DFT results

* Zn2SiGeAs4 (space group I-4): HSE06 hybrid DFT computed widest gap near the Fermi level 1.557 eV, computed gap between filled and empty levels 1.557 eV
* GaN (gallium(III) nitride): DFT-LDA computed widest gap near the Fermi level 1.645 eV, computed gap between filled and empty levels 1.645 eV [observed: band gap = 3.5 eV (bulk)]
* WMo₃Te₈ (space group No. 25), neutral native molybdenum interstitial, simulation box of 24 atoms: rev-vdW-DF2 computed widest gap near the Fermi level 0.275 eV, computed gap between filled and empty levels 0.000 eV
* Al3GaO6 (space group R-3): HSE06@PBE computed widest gap near the Fermi level 6.284 eV, computed gap between filled and empty levels 6.284 eV [observed: Al3GaO6 (alloy, R-3c): band gap = 7.88 eV (film, XPS energy-loss onset)]
* 6H-SiC (space group P63mc), N substituting for C (site 3 of 3), 16.7% N: GGA-PBEsol computed widest gap near the Fermi level 0.888 eV, computed gap between filled and empty levels 0.000 eV [observed: undoped SiC (6H, P63mc): band gap = 3.0 eV (300 K)]
* Ba₂OI₂ (space group No. 72), neutral iodine monovacancy, simulation box of 30 atoms: DFT-LDA (remark: doubtful: the moment doesn't fit the electron count, so bands are partly filled on this k-mesh) computed widest gap near the Fermi level 2.589 eV, computed gap between filled and empty levels 0.000 eV
* SiGe5N8 (space group Pm), neutral Ge vacancy (site 1 of 5), 28-atom cell: GGA-PBEsol computed widest gap near the Fermi level 1.545 eV, computed gap between filled and empty levels 0.000 eV
* SiCO₄ (space group No. 4), gallium dopant on a carbon site, substituted fraction x = 1/4: HSE06 hybrid DFT computed widest gap near the Fermi level 6.269 eV, computed gap between filled and empty levels 0.604 eV, net spin moment of the cell 1 μB, largest spin moment on one atom 0.475 μB
* GeSb₂Te₄ (GST124) (space group No. 160): GLLB-SC computed widest gap near the Fermi level 0.395 eV, computed gap between filled and empty levels 0.395 eV
* S (sulphur) (space group No. 154), substitutional iodine, substituted fraction x = 1/27: PBE0 (remark: doubtful) computed widest gap near the Fermi level 1.990 eV [observed: undoped S (native sulfur, Fddd): band gap = 2.6 eV (approximate)]
* ilmenite-type lithium metaarsenate: HSE06@PBE computed widest gap near the Fermi level 5.794 eV, computed gap between filled and empty levels 5.794 eV
* SnSiO₄ (space group No. 65), neutral tin antisite on the silicon site, biaxially strained by +0.8% in the (001) plane (tetragonal {001}), cell of 24 atoms: DFT-LDA computed widest gap near the Fermi level 2.104 eV, computed gap between filled and empty levels 2.104 eV